With DFT-PBE, we obtain for TiHfLaKO₆ (space group F4̄3m) (at 3 GPa) a calculated lowest direct bandgap of 2.330 eV.

Calculations on α-Ga₂O₃ (+0.8% biaxial strain in the (0001) plane) with HSE06@PBE yield a calculated lowest direct bandgap of 4.394 eV. When unstrained Ga2O3 (corundum, R-3c) is measured, the smallest direct gap is 5.32 eV.

With HSE06@PBE, we obtain for ordered Hg₀.₃₇₅Zn₀.₆₂₅S (space group P3m1) (+3% biaxial strain in the (0001) plane) a calculated lowest direct bandgap of 1.438 eV.

Calculations on Pb2ZrTiO6 (space group Pmm2) (+2% uniaxial strain along [001]) with hybrid DFT (HSE06) yield a calculated lowest direct bandgap of 3.725 eV.

Calculations on WSnK₂F₁₂ (space group Cmmm) with DFT (LDA) yield a calculated lowest direct bandgap of 2.253 eV.

With HSE06@PBE, we obtain for ordered MgS₀.₅Se₀.₅ (space group R3m) a calculated lowest direct bandgap of 3.660 eV.

With DFT (LDA), we obtain for Cd6SSe5 (space group P3m1) a calculated lowest direct bandgap of 0.282 eV.

With RPBE, we obtain for ordered Ga₀.₅Al₀.₅N (space group R3m) (on the lattice of InAlN2) a calculated lowest direct bandgap of 1.330 eV.

With HSE06@PBE, we obtain for spinel ZnGa2O4 (space group Fd-3m) (+1% uniaxial strain along [111]) a calculated lowest direct bandgap of 4.392 eV.

With HSE06@PBE, we obtain for ordered W₀.₅Mo₀.₅O₃ (space group Pmma) a calculated lowest direct bandgap of 1.770 eV.

With DFT-PBE, we obtain for TiSi₃O₈ (space group R3m) (+1.12% shear strain between [0001] and [1-100]) a calculated lowest direct bandgap of 4.421 eV.

Calculations on ordered Ga₀.₇₅Al₀.₂₅N (space group Pm) (+2.4% uniaxial strain along [010]) with GW (G₀W₀@PBE) yield a calculated lowest direct bandgap of 3.543 eV. As measured, Ga0.75Al0.25N (alloy, P63mc) has a band gap of 3.95 eV (film, 106 nm, 300 K, spectroscopic ellipsometry).

With rSCAN, we obtain for Ti₂SrBaO₆ (space group P4mm) (+3% biaxial strain in the (001) plane, other dimensions held) a calculated lowest direct bandgap of 2.484 eV. In experiments on Ti2SrBaO6 (alloy, Pm-3m), the smallest direct gap is 3.96 eV (film, optical transmittance).

Calculations on m-HfO₂ with DFT-PBE yield a calculated lowest direct bandgap of 4.191 eV. Measurements on it find a smallest direct gap of 5.61 eV (monoclinic, powder, 300 K, diffuse reflectance).

Calculations on a sheet of PtS2 (on the lattice of PtSe2) with HSEsol yield a calculated lowest direct bandgap of 2.224 eV.

With HSE06@PBE, we obtain for NbInO₂S₂ (space group P2₁) a calculated lowest direct bandgap of 2.994 eV.

With hybrid DFT (HSE06), we obtain for Al₄P₃N (space group Amm2) a calculated lowest direct bandgap of 0.424 eV.

With DFT-PBE, we obtain for GaInS₃ (space group R3c) (remark: doubtful: the gap is so narrow that the bands may be crossed or inverted) a calculated lowest direct bandgap of 0.286 eV. Experimentally, GaInS3 (P61) has a band gap of 2.73 eV (imaging spectroscopic ellipsometry).

With HSE06@PBE, we obtain for paraelectric NbLiO₃ a calculated lowest direct bandgap of 4.536 eV. As measured, NbLiO3 (R3c) has a smallest direct gap of 4.12 eV (optical absorption).

Calculations on wurtzite CuI (space group P6₃mc) with GFN1-xTB (tight binding) yield a calculated lowest direct bandgap of 2.697 eV. When CuI (sphalerite, F-43m) is measured, the band gap is 2.95 eV (298 K, direct).

Calculations on a 2D sheet of As₂S₃ with HSE06@PBE yield a calculated lowest direct bandgap of 3.202 eV.

Calculations on AlYO₃ (space group R3c) (on the lattice of ScAlO3) with DFT (LDA) yield a calculated lowest direct bandgap of 5.213 eV.

With PBE0@PBE, we obtain for Zn2In3AlO8 (space group R-3m) a calculated lowest direct bandgap of 4.024 eV.

Calculations on Zn2HfSnO6 (space group R3) (+0.8% biaxial strain in the (11-20) plane) with PBE0@PBE yield a calculated lowest direct bandgap of 5.239 eV.

With HSE06@PBE, we obtain for CdF2 (space group P42/mnm) a calculated lowest direct bandgap of 4.818 eV. Experiment gives CdF2 (Fm-3m) a smallest direct gap of 8.4 eV.

With HSE06@PBE, we obtain for AlIn₂Sb₃ (space group I4̄m2) (+0.5% biaxial strain in the (001) plane) a calculated lowest direct bandgap of 0.746 eV.

Calculations on B2 RbCl (-1% biaxial strain in the (110) plane) with GW (G₀W₀@LDA) yield a calculated lowest direct bandgap of 7.863 eV. In the lab, unstrained RbCl (rocksalt, Fm-3m) shows a band gap of 8.2 eV (80 K, direct, Γ15(3/2)-Γ1 interband threshold, optical absorption).

Calculations on a 2D sheet of Mo₂WS₆ with SCAN yield a calculated lowest direct bandgap of 1.919 eV.

With DFT (LDA), we obtain for YScN₂ (space group C2/m) (remark: doubtful: the gap is so narrow that the bands may be crossed or inverted) a calculated lowest direct bandgap of 0.598 eV.

With HSE06@PBE, we obtain for Al3GaO6 (space group R3) a calculated lowest direct bandgap of 7.025 eV. When Al3GaO6 (alloy, R-3c) is measured, the band gap is 7.88 eV (film, XPS energy-loss onset).

With HSEsol, we obtain for BTiN₂Cl (space group I4̄m2) (on the lattice of BZrN2Cl) a calculated lowest direct bandgap of 2.037 eV.

Calculations on Sn₂Mo (space group P6₂22) with hybrid DFT (HSE06) (remark: doubtful: the step to a band edge, which was taken from another method's bands, may not hold here) yield a calculated lowest direct bandgap of 0.847 eV.